| Compound | Space group | System | Method | Remark | Result | measured |
|---|---|---|---|---|---|---|
| rock-salt TiN | Fm-3m | neutral N interstitial, 32-atom cell | DFT-PBE | - | density of states within about 0.4 eV of the Fermi level 0.380 states/eV per atom | - |
| BN | - | 2D slab | DFT-r2SCAN | - | lattice constant a 2.502 Å; height between the outermost atoms 0.000 Å | - |
| AlInO3 | R32, No. 155 | neutral aluminum vacancy (V(Al)), 40-atom supercell | DFT-PBE | - | mean outward shift of the defect site's first shell of neighbours 0.244 Å; largest shift of a host atom 0.287 Å | - |
| GeO3Ti | R-3, No. 148 | 2D slab, 2-layer | rev-vdW-DF2 | - | hole mass (harmonic mean over directions) 0.727 m_e | - |
| AsNbPTa | Imm2, No. 44 | neutral arsenic vacancy (V(As)), 36-site supercell, all Δμ = 0 relative to the elemental phases | PET-OMAD-S (machine-learned potential) | - | formation energy 3.78 eV | - |
| Ag3Li4NaS4 | P-43m, No. 215 | - | SevenNet-0 (machine-learned potential) | - | bulk modulus 45 GPa | - |
| ordered MoS1.25Se0.75 | Pm, No. 6 | - | GFN1-xTB (tight binding) | doubtful: it relaxed to a cell whose proportions differ from the given one's by over 8% | volume 18.8 Å³/atom | - |
| Al6AsP2Sb3 | P31m, No. 157 | - | DFT-PBE | - | formation energy -0.31 eV/atom | - |
| ZrHfN2 | P4/mmm | - | DFT-PBEsol | - | lattice constant a 3.199 Å; lattice constant c 4.519 Å; density 10.69 g/cm³; mean distance to the nearest neighbour 2.259 Å; mean distance from N to its 6 nearest neighbours 2.261 Å | - |
| pyrite CoS2 | - | selenium at the sulfur position (Se(S)), x_Se = 12.5% | DFT-PBEsol | - | density of states within about 0.4 eV of the Fermi level 0.635 states/eV per atom; spin polarisation near the Fermi level 11.83 %; largest spin moment on one atom 0.729 μB | - |
| TiMoS4 | Cm | sheet, 1 layer | PBE+D3(BJ) | - | cleavage energy 0.57 J/m2 | - |
| (11-20)-oriented Ca2S3SeZn2 surface | P3m1, No. 156 | 6.3 Å thick film | DFT (LDA) | - | electron affinity 3.17 eV | - |
| CrNiTe2 | Imm2 | - | SevenNet-l3i5 (machine-learned potential) | without LO-TO splitting | highest zone-center phonon 209 cm-1 | - |
| Al5PAs4 | R3m | - | PET-OMat-S (machine-learned potential) | - | shear modulus (Hill average) 41.05 GPa; Young's modulus (Hill average) 103.0 GPa; elastic constant C11 132.1 GPa; elastic constant C12 43.09 GPa; elastic constant C13 34.66 GPa; elastic constant C33 141.5 GPa | - |
| HfTe2 | P-3m1, No. 164 | 2D slab, 1-layer slab | PBE+D3(BJ) | - | cleavage energy 0.51 J/m2 | - |
| (0 0 1)-oriented NbO4Y surface | P2/c, No. 13 | 5.3 Å thick film | DFT-PBE | - | ionization potential 7.25 eV | - |
| C2Ge2Si3Sn | Pm, No. 6 | - | DFT-PBEsol | - | density of states within about 0.4 eV of the Fermi level 0.075 states/eV per atom | - |
| Cu4NbTi | Amm2, No. 38 | - | PET-OMAD-S (machine-learned potential) | - | formation energy 0.02 eV/atom | - |
| InGa4Sb5 | R3m | (11-20) surface, 8.8 Å film | DFT-PBEsol | - | electron affinity 4.03 eV | - |
| S6Ta2W | Cm, No. 8 | - | PBE+D3(BJ) | - | mean spacing of the layers 5.927 Å | - |
| (11-20)-oriented CGeSi2 surface | P3m1, No. 156 | 5.1 Å thick film | SevenNet-0 (machine-learned potential) | - | surface energy 0.64 J/m2 | - |
| HfMoN2 | P-6m2, No. 187 | manganese at the molybdenum position (Mn(Mo)), substituted fraction x = 1/9 | MACE-MPA-0 (machine-learned potential) | - | substitution energy -0.66 eV | - |
| W2Mo2Te5SSe2 | Cm | P substituting for Te (site 4 of 5), 1 in 10 | r2SCAN+rVV10 | - | substitution energy 0.30 eV | - |
| GaAlS3 | Cc | (010) surface, 12.8 Å film | DFT-PBEsol | - | electron affinity 4.29 eV | - |
| TiSnS4 | I-4 | neutral Sn vacancy, 30-atom cell | DFT-HSE06 | - | calculated widest gap near the Fermi level 1.619 eV; calculated gap between filled and empty levels 1.619 eV | - |
| SnGeS3 | P21/c | sheet, 2 layers | DFT-HSE06 | - | calculated band gap 2.35 eV | bulk SnGeS3 (P21/c): band gap 2.23 eV |
| wurtzite GaP | - | - | DFT-PBEsol | - | volume 20.6 Å³/atom | GaP (F-43m): volume 20.24 Å³/atom (diffraction) |
| AuMg3 | - | (0001) surface slab, ~8 Å thick, outermost Mg replaced by In | DFT-PBEsol | - | calculated band gap 0.00 eV | - |
| NbS4W | P-6m2, No. 187 | antimony at the sulfur position (Sb(S)) (next to 3 W), substituted fraction x = 1/16 | DFT (LDA) | - | density of states within about 0.4 eV of the Fermi level 0.487 states/eV per atom | - |
| BiSbSeTe2 | C2/m, No. 12 | - | PBE+D3(BJ) | - | formation energy -0.25 eV/atom | - |
| CdHgTe3Zn | P1, No. 1 | - | PET-MAD-S 1.6 (machine-learned potential) | - | shear modulus (Hill average) 16.38 GPa; Young's modulus (Hill average) 43.43 GPa; highest zone-centre vibration of the computed cell 173.9 cm⁻¹; energy of mixing from Cd2ZnTe3 and Hg2ZnTe3 in the Cc structure 0.711 meV/atom; Poisson's ratio (Hill average) 0.325; longitudinal speed of sound in a polycrystal 3.142 km/s | - |
| (0 1 0)-oriented ordered Mg0.5Zn0.5O surface | C2/m, No. 12 | 6.0 Å thick film | RPBE | - | ionization potential 4.35 eV | - |